Calculated properties

PET-OMat-S+D3(BJ) (machine-learned potential) predicts that C2H12Ga2N2 (P2_1/c, #14) (sheared by +1.5% between the [001] and [010] axes) has a strain energy of 0.080 meV per atom and a tangential stress of 0.142 GPa.

SevenNet-0 (machine-learned potential) predicts that Zr3O (R-3c, #167) ((11-20) in-plane biaxial strain of +1%) has a V/N of 18.4 Å³ per atom. When unstrained Zr3O (R-3c) is measured, the volume is 17.83 Å³/atom (diffraction).

MS-PBEl gives V2GaSi (P6_3/mmc, #194) (with the lattice vectors of Ta2GaSi) a calculated E_g of 0.00 eV.

GGA-PBEsol gives Sr2CuH6 (P-3m1, #164) a DOS near E_F (about ±0.2 eV) of 0.194 states/eV per atom, a modulus of rigidity (Hill average) of 35.33 GPa, a Young's modulus (Voigt–Reuss–Hill average) of 87.07 GPa, an elastic constant C11 of 111.1 GPa, an elastic constant C12 of 41.06 GPa and an elastic constant C13 of 24.32 GPa.

GFN1-xTB (tight binding) gives Ge3Si5 (Fmm2, #42) a V/N of 22.8 Å³ per atom.

GGA-PBEsol predicts that Mg3YLu2Ir2Au (Amm2, #38) has a DOS near E_F (about ±0.2 eV) of 0.585 states/eV per atom.

GGA-PBEsol gives ScInPbBr6 (P312) (remark: without LO-TO splitting) a highest-frequency Γ mode without LO–TO splitting of 223 1/cm.

GGA-PBEsol gives CsAgCdS2 (P2/c, #13) (remark: doubtful: it relaxed to a cell whose proportions differ from the given one's by over 8%) a ΔE_f of -0.70 eV/atom.

r²SCAN gives Mg2Zr2PdPtIn2 (P-4m2, #115) a DOS near E_F (about ±0.2 eV) of 0.345 states/eV per atom.

SCAN gives stannite Ag2ZnSiSe4 (I-42m, #121) ((001) in-plane biaxial strain of -1.5%) a calculated E_g of 0.76 eV.

HSE06+D3 gives dimorphite (tetraarsenic trisulfide) (pressurized to 2 GPa) a calculated lowest direct band-gap energy E_dir of 2.495 eV.

r²SCAN0 gives ScGe2SbTe5 (P3m1, #156) (pressurized to 2 GPa) (remark: doubtful) a calculated E_g of 1.05 eV.

HSE gives CdCu4S5 (I-4, #82) (with the lattice vectors of MnCu4S5) a calculated E_g of 0.00 eV.

PET-OMat-S (machine-learned potential) gives Ti3Pb (Pm-3m, #221) a compression modulus of 104 GPa.

mBEEF predicts that MoSn2S2Se4 (P3m1, #156) (pressurized to 3 GPa) has a DOS near E_F (about ±0.2 eV) of 0.159 states/eV per atom.

MACE-MPA-0 (machine-learned potential) gives FeAu2Ag6 (C2/m, #12) (remark: without LO-TO splitting) a highest-frequency Γ mode without LO–TO splitting of 145 1/cm.